1. TiMnCoPt in Pmmm: MACE-MPA-0 (machine-learned potential) (remark: without LO-TO splitting) highest zone-center phonon 273 cm-1
2. Ca₆Cd₂N in Fm-3m: PET-OMat-S (machine-learned potential) (remark: without LO-TO splitting) highest zone-center phonon 336 cm-1
3. Heusler MnPd₂Sb: PET-OMat-S (machine-learned potential) (remark: without LO-TO splitting) highest zone-center phonon 150 cm-1
4. Co₂In₃MnS₈ in R-3m: SevenNet-l3i5 (machine-learned potential) (remark: without LO-TO splitting) highest zone-center phonon 293 cm-1
5. C9H5N in P-1, at 1.5 GPa: rVV10 (remark: without LO-TO splitting) highest zone-center phonon 3142 cm-1
6. Nb₃Ru₂Mo₂ in R-3m: PET-OMat-S (machine-learned potential) (remark: without LO-TO splitting) highest zone-center phonon 236 cm-1
7. MgCo2O3 in C2/m: PET-OMat-S (machine-learned potential) (remark: without LO-TO splitting) highest zone-center phonon 521 cm-1
8. SrCuF₄ in I4₁/a: SevenNet-l3i5 (machine-learned potential) (remark: without LO-TO splitting) highest zone-center phonon 460 cm-1
9. PtPd₂Tl in P4/mmm: optB88-vdW (remark: without LO-TO splitting) highest zone-center phonon 172 cm-1
10. RbAgC2 in P42/mmc: DFT (LDA) (remark: without LO-TO splitting) highest zone-center phonon 2025 cm-1 [expt.: RbAgC2 (P4/mmm): highest zone-centre phonon = 1961 cm⁻¹ (powder, Raman)]
11. UIrGa₅ in P4/mmm, +0.5% [100] uniaxial strain: DFT-r2SCAN (remark: without LO-TO splitting) highest zone-center phonon 245 cm-1
12. NbAu₃ in Pmmn: DFT-HSE06 (remark: without LO-TO splitting) highest zone-center phonon 184 cm-1
13. Mg₂ZrRu₄Ge in P4/mmm: DFT-PBEsol (remark: without LO-TO splitting) highest zone-center phonon 352 cm-1
14. Fe₂Al in P-3m1: DFT-PBEsol (remark: without LO-TO splitting) highest zone-center phonon 339 cm-1
15. Au₃Bi₃Te₅Se in Cm: PET-OMAD-S (machine-learned potential) (remark: without LO-TO splitting) highest zone-center phonon 157 cm-1
16. VNb in Pmm2: PET-OMat-S (machine-learned potential) (remark: without LO-TO splitting) highest zone-center phonon 242 cm-1